DFT results

| crystal | space group | system | measured | theory | result |
|---|---|---|---|---|---|
| Ga₂NP | P3m1, no. 156 | - | - | PBEsol | lowest optical-branch frequency at the BZ center (negative for an imaginary mode) 89.17 cm⁻¹ |
| Ga₂PAs | Pmn2₁, no. 31 | - | - | PBEsol+D3(BJ) | mean atomic volume 21 A^3/atom |
| barium titanium tin oxide (Ba₂TiSnO₆) | P4/mmm, no. 123 | +2% equibiaxial strain in (001), other strain components zero | - | PBEsol | strain energy 12.17 meV per atom; average in-plane stress (tensile positive) 6.917 GPa |
| SiC | P3m1, no. 156 | ε_biax = +1.2% in the (10-10) plane | unstrained SiC (R3m): volume 10.36 Å³/atom (diffraction) | EDIP (force field) | mean atomic volume 11 A^3/atom |
| indium gallium zinc oxide (InGaZnO₄) | R3m, no. 160 | -3% uniaxial deformation along [11-20], cell otherwise fixed | unstrained InGaZnO4 (R-3m): electron mass 0.2 m_e (Seebeck coefficient against carrier density) | PBEsol | CBM effective mass 0.20 m_e |
| cadmium zinc sulfide (CdZnS₂) | P3m1, no. 156 | - | - | PBE+D3(BJ) | lowest optical-branch frequency at the BZ center (negative for an imaginary mode) 49.03 cm⁻¹ |
| nickel oxide (Ni₃O₄) | Fd-3m, no. 227 | +3.6% [001]/[110] shear strain | - | CHGNet 0.3.0 (machine-learned potential) | strain energy 0.317 meV per atom; tangential stress 1.149 GPa |
| magnesium mercury chloride (MgHgCl₄) | P-4m2, no. 115 | - | - | PBE+D3(BJ) | mass per unit volume 3.819 g cm⁻³; mean nearest-neighbor separation 2.451 angstrom |
| magnesium zinc sulfide (MgZn₃S₄) | P3m1, no. 156 | uniaxial strain ε = -3.6% along [0001] | - | PBEsol | total (electronic + ionic) dielectric constant 8 |
| Al8As7Sb | Pm | -2.4% uniaxial strain along [010] | - | MACE-MPA-0 (machine-learned potential) | mean atomic volume 24 A^3/atom |
| LaScTaNbO₈ | P2, no. 3 | - | - | PBEsol | CBM effective mass 2.04 m_e |
| potassium strontium iron oxide (KSrFeO₃) | Cmce, no. 64 | - | - | PBE+U | mean atomic volume 17 A^3/atom |